DFT results

Formula & Symmetry & System & Functional & Atomic volume [A^3/atom] & experimental value \\
\hline
SnBr4 (stannic bromide) & P-43m, no. 215 & - & r2SCAN+rVV10 & 35.5 & SnBr4 (P21/c): volume 38.96 Å³/atom (diffraction) \\
YSi2TaO8 & I-4m2, no. 119 & - & DFT (PBEsol) & 11.0 & - \\
ferroelectric orthorhombic zirconium oxide & - & -1.2% uniaxial strain along [100] & MACE-MPA-0 (machine-learned potential) & 11.7 & unstrained ZrO2 (Pca21): volume 11.28 Å³/atom (diffraction) \\
Pb5Se3Te2 & C2/m, no. 12 & -2.4% biaxial strain in the (0001) plane & DFT (r2SCAN) & 30.8 & - \\
indium gallium phosphide In3Ga2P5 & R3m, no. 160 & -3% biaxial strain in the (0001) plane & GFN1-xTB (tight binding) & 23.6 & - \\
ZrSiC2 & P63mc, no. 186 & - & DFT (PBE) & 13.4 & - \\
hexagonal WSi2 & P6222 & - & DFT (r2SCAN) & 13.4 & WSi2 (I4/mmm): volume 13.48 Å³/atom (diffraction) \\
Bi (elemental bismuth) & I41/amd, no. 141 & - & PET-OMat-S (machine-learned potential) & 34.7 & Bi (R-3m): volume 34.99 Å³/atom (4 K, diffraction) \\
strontium manganese antimonide SrMnSb2 & I-4m2, no. 119 & at 8 GPa & DFT (PBEsol) & 22.9 & - \\
hcp zinc metal & - & -1% uniaxial strain along [0001] & PBE+D3(BJ) & 14.3 & unstrained Zn (P63/mmc): volume 15.21 Å³/atom (diffraction) \\
CoPt2Ni & I-4m2 & - & DFT (PBEsol) & 12.9 & - \\
Si3GePb2 & F222 & - & MACE-MPA-0 (machine-learned potential) & 22.4 & - \\
wurtzite cuprous iodide & P63mc, no. 186 & +0.8% uniaxial strain along [0001] & WC & 26.8 & unstrained CuI (P63mc): volume 28.51 Å³/atom (diffraction) \\
tungsten molybdenum manganese boride WMoMnB2 & Cmmm, no. 65 & -2.25% biaxial strain in the (001) plane & PET-OMat-S (machine-learned potential) & 10.4 & - \\
iron nickel boride FeNiB & Ima2, no. 46 & - & DFT (PBEsol) & 8.7 & - \\
PbSnSe2 & R-3m & - & MACE-MPA-0 (machine-learned potential) & 29.0 & - \\
TiPBr & P-6m2, no. 187 & +1.5% biaxial strain in the (0001) plane & rVV10 & 24.0 & - \\
antifluorite magnesium methanide & - & - & PET-MAD-S 1.6 (machine-learned potential) & 13.4 & - \\
C54 TiGe2 & Fddd & - & DFT (PBE) & 16.2 & volume 15.97 Å³/atom (diffraction) \\
fluorite-type CoSi2 & Fm-3m & - & RPBE & 13.1 & volume 12.87 Å³/atom (diffraction) \\
hafnium titanium niobium nitride Hf2TiNbN4 & Pmmm, no. 47 & - & DFT (PBEsol) & 10.7 & - \\
SrZrO3 (strontium zirconium oxide) & Imma, no. 74 & - & vdW-DF & 14.7 & SrZrO3 (Pnma): volume 13.79 Å³/atom (diffraction) \\
CeB3C3 & R3m, no. 160 & +3% biaxial strain in the (0001) plane & DFT (PBEsol) & 9.7 & - \\
HfTiO4 (hafnium titanate) & R-3m, no. 166 & - & PET-OMat-S (machine-learned potential) & 10.2 & - \\
CoCu2Al & Cmmm & - & SevenNet-l3i5 (machine-learned potential) & 12.2 & - \\
Al4Sb3P & P-43m, no. 215 & - & PET-OMAD-S (machine-learned potential) & 26.7 & - \\
yttrium scandium indium nitride YScInN3 & P3m1, no. 156 & - & DFT (LDA) & 12.4 & - \\
lithium copper antimonide LiCuSb & P63mc, no. 186 & - & PW91 & 18.3 & - \\
GeSi3O8 & Pmmm, no. 47 & -1% uniaxial strain along [001] & DFT (PBEsol) & 8.2 & - \\
zirconium titanium vanadium nitride ZrTi4V2N7 & R3m, no. 160 & +1% biaxial strain in the (0001) plane & DFT (PBE) & 9.8 & - \\
CrTi2HfN4 & Pmmm & +1% biaxial strain in the (001) plane & DFT (PBEsol) & 9.8 & - \\
BaTiO2S & Pm & - & SevenNet-0 (machine-learned potential) & 18.3 & - \\